DFT results

r2SCAN run on Sr4Te3S (Pm-3m) finished: unit-cell parameter a = 6.567 angstrom
PBEsol run on rock-salt tin telluride, Cu-for-Sn substitution (Cu(Sn)), 1 in every 16 substituted finished: unit-cell parameter a = 6.266 angstrom, average bond length at the dopant site (6 nearest neighbors) = 2.940 angstrom, change in average atomic volume = -0.548 %
PBEsol run on zinc-blende ZnS finished: unit-cell parameter a = 5.355 angstrom, theoretical density = 4.215 g cm⁻³, average nearest-neighbor distance ⟨dNN⟩ = 2.319 angstrom, shortest interatomic contact = 2.319 angstrom [measured: a = 5.41 Å (quoted from Landolt-Börnstein), density 4.1 g/cm³ (sphalerite)]
PBEsol run on Fe2Co3Ni3 (Fmmm) finished: unit-cell parameter a = 6.934 angstrom, b-axis lattice constant = 6.974 angstrom, cell parameter along the c axis = 7.004 angstrom
r2SCAN run on HfTiO4 (I41md), Nb substituting for Ti, 1 in 6 finished: unit-cell parameter a = 6.687 angstrom, cell parameter along the c axis = 6.204 angstrom, average bond length at the dopant site (6 nearest neighbors) = 2.005 angstrom, change in average atomic volume = 1.171 %
r2SCAN+D3(BJ) run on TiSn2S4Se2 (P3m1) finished: unit-cell parameter a = 3.635 angstrom, cell parameter along the c axis = 17.90 angstrom
r2SCAN run on tetragonal indium monotelluride, Al-for-In substitution (Al(In)) (4-fold site), with 6.25% aluminum finished: unit-cell parameter a = 8.608 angstrom, cell parameter along the c axis = 7.161 angstrom, average bond length at the dopant site (4 nearest neighbors) = 2.660 angstrom, change in average atomic volume = -0.535 %
PBEsol run on Ge3Si3N8 (R3), O-for-N substitution (O(N)) (next to 3 Ge), 1 in every 16 substituted finished: unit-cell parameter a = 9.435 angstrom, cell parameter along the c axis = 5.767 angstrom, average bond length at the dopant site (3 nearest neighbors) = 1.885 angstrom, change in average atomic volume = 1.529 %
PBEsol run on Si4Ge3C (P-43m) finished: unit-cell parameter a = 5.234 angstrom
PBE+D3(BJ) run on Ga4Te3Se (P3m1) finished: unit-cell parameter a = 4.014 angstrom, cell parameter along the c axis = 16.45 angstrom
PBE+D3(BJ) run on Mo3ReS8 (Cm) finished: unit-cell parameter a = 10.84 angstrom, b-axis lattice constant = 6.257 angstrom, cell parameter along the c axis = 6.260 angstrom, theoretical density = 5.968 g cm⁻³, average nearest-neighbor distance ⟨dNN⟩ = 2.392 angstrom, ∠(a, c) of the conventional cell = 106.8 degrees
PBEsol run on GaAl3N4 (Cm), Pb-for-Al substitution (Pb(Al)) (site 2 of 3), biaxial ε∥ = +2.4% in (001) ∥ {10-11}_hex of the parent lattice, 16.7% Pb-doped finished: unit-cell parameter a = 11.77 angstrom, b-axis lattice constant = 3.205 angstrom, cell parameter along the c axis = 5.545 angstrom, average bond length at the dopant site (4 nearest neighbors) = 2.213 angstrom, change in average atomic volume = 4.462 %
PBE run on WMoSi4, (010) film, about 8 Å thick ({001} on the underlying tetragonal axes) finished: unit-cell parameter a = 4.558 angstrom, b-axis lattice constant = 4.560 angstrom, average nearest-neighbor distance ⟨dNN⟩ = 2.545 angstrom, distance between the outermost atomic planes = 6.362 angstrom
PBE run on Pd2TeSe3 (P2_1) finished: unit-cell parameter a = 6.060 angstrom, b-axis lattice constant = 5.863 angstrom, cell parameter along the c axis = 8.740 angstrom, theoretical density = 6.177 g cm⁻³, average nearest-neighbor distance ⟨dNN⟩ = 2.478 angstrom, ∠(a, c) of the conventional cell = 91.87 degrees
PBE run on hcp ruthenium (P6_3/mmc) finished: unit-cell parameter a = 2.719 angstrom, cell parameter along the c axis = 4.294 angstrom, theoretical density = 12.21 g cm⁻³, average nearest-neighbor distance ⟨dNN⟩ = 2.660 angstrom, shortest interatomic contact = 2.660 angstrom [measured: a = 2.7, c = 4.27 Å, density 12.41 g/cm³ (hexagonal, 293 K)]
PBE run on CaB2SnO6 (R-3), Ga substituting for Sn, 1 in 4 finished: unit-cell parameter a = 4.894 angstrom, cell parameter along the c axis = 16.33 angstrom, average bond length at the dopant site (6 nearest neighbors) = 2.031 angstrom, change in average atomic volume = -1.113 %
PBE run on Zr3Cu4Si2 (P31m), In substituting for Si, 1 in 6 finished: unit-cell parameter a = 6.429 angstrom, cell parameter along the c axis = 4.039 angstrom, average bond length at the dopant site (3 nearest neighbors) = 2.606 angstrom, change in average atomic volume = 2.469 %
PBEsol run on In2Ga2P3As (Pmm2), Ge-for-P substitution (Ge(P)) (site 2 of 2), with 8.33% germanium finished: unit-cell parameter a = 4.046 angstrom, b-axis lattice constant = 8.028 angstrom, cell parameter along the c axis = 5.768 angstrom, average bond length at the dopant site (4 nearest neighbors) = 2.496 angstrom, change in average atomic volume = 0.752 %
PBE run on ZrSnHf2Si4O16 (Immm) finished: unit-cell parameter a = 6.393 angstrom, b-axis lattice constant = 6.568 angstrom, cell parameter along the c axis = 11.89 angstrom
PBEsol run on gold monoselenide (C2/m) finished: unit-cell parameter a = 7.747 angstrom, b-axis lattice constant = 3.733 angstrom, cell parameter along the c axis = 6.471 angstrom, theoretical density = 10.42 g cm⁻³, average nearest-neighbor distance ⟨dNN⟩ = 2.466 angstrom, ∠(a, c) of the conventional cell = 109.9 degrees [measured: a = 8.355, b = 3.663, c = 6.262 Å (X-ray diffraction, on the paper's own axes)]
PBEsol run on TiMo3N4 (P-6m2), Mn-for-Mo substitution (Mn(Mo)) (site 2 of 2), 1 in every 12 substituted finished: unit-cell parameter a = 2.824 angstrom, cell parameter along the c axis = 11.17 angstrom, average bond length at the dopant site (6 nearest neighbors) = 2.166 angstrom, change in average atomic volume = -0.726 %
PBE run on LiNO2 (Imm2) finished: unit-cell parameter a = 3.288 angstrom, b-axis lattice constant = 5.144 angstrom, cell parameter along the c axis = 5.059 angstrom, theoretical density = 2.055 g cm⁻³, average nearest-neighbor distance ⟨dNN⟩ = 1.521 angstrom, mean separation ⟨d⟩ between lithium and its 7 closest neighbors = 2.294 angstrom
PBEsol run on CaZnF4 (Cmmm), Al-for-Ca substitution (Al(Ca)), 1 in every 4 substituted finished: unit-cell parameter a = 6.854 angstrom, b-axis lattice constant = 6.989 angstrom, cell parameter along the c axis = 3.312 angstrom, average bond length at the dopant site (6 nearest neighbors) = 1.845 angstrom, change in average atomic volume = -2.737 %
PBEsol run on GaB3N2P2 (Cm) finished: unit-cell parameter a = 12.05 angstrom, b-axis lattice constant = 2.884 angstrom, cell parameter along the c axis = 10.12 angstrom, theoretical density = 3.636 g cm⁻³, average nearest-neighbor distance ⟨dNN⟩ = 1.674 angstrom, ∠(a, c) of the conventional cell = 93.08 degrees
PBEsol run on Ag2GeS3 (Cm) finished: unit-cell parameter a = 6.896 angstrom, b-axis lattice constant = 11.67 angstrom, cell parameter along the c axis = 6.428 angstrom
r2SCAN run on chalcopyrite copper aluminum diselenide, Te-for-Se substitution (Te(Se)), 1 in every 16 substituted finished: unit-cell parameter a = 5.626 angstrom, cell parameter along the c axis = 11.09 angstrom, average bond length at the dopant site (4 nearest neighbors) = 2.560 angstrom, change in average atomic volume = 1.590 %
PBEsol run on HfTi2VO8 (Pm), W-for-Ti substitution (W(Ti)) (site 2 of 2), 1 in every 4 substituted finished: unit-cell parameter a = 6.174 angstrom, b-axis lattice constant = 3.878 angstrom, cell parameter along the c axis = 8.821 angstrom, average bond length at the dopant site (5 nearest neighbors) = 1.905 angstrom, change in average atomic volume = 2.810 %
PBE run on AuCoAs2 (P-3m1) finished: unit-cell parameter a = 3.846 angstrom, cell parameter along the c axis = 5.327 angstrom, theoretical density = 9.877 g cm⁻³, average nearest-neighbor distance ⟨dNN⟩ = 2.489 angstrom, shortest interatomic contact = 2.431 angstrom
PBE run on face-centered cubic palladium finished: unit-cell parameter a = 3.939 angstrom, theoretical density = 11.56 g cm⁻³, average nearest-neighbor distance ⟨dNN⟩ = 2.786 angstrom, shortest interatomic contact = 2.786 angstrom [measured: a = 3.88 Å, density 12.02 g/cm³ (wrought metal)]
rev-vdW-DF2 run on CdSnBr4 (C2/m) finished: unit-cell parameter a = 12.77 angstrom, b-axis lattice constant = 4.129 angstrom, cell parameter along the c axis = 7.321 angstrom, theoretical density = 4.835 g cm⁻³, average nearest-neighbor distance ⟨dNN⟩ = 2.848 angstrom, ∠(a, c) of the conventional cell = 101.3 degrees
PBE run on ScZnSi (P-6m2) finished: unit-cell parameter a = 4.188 angstrom, cell parameter along the c axis = 3.263 angstrom
PBEsol run on ScInF6 (R-3) (remark: doubtful) finished: unit-cell parameter a = 5.631 angstrom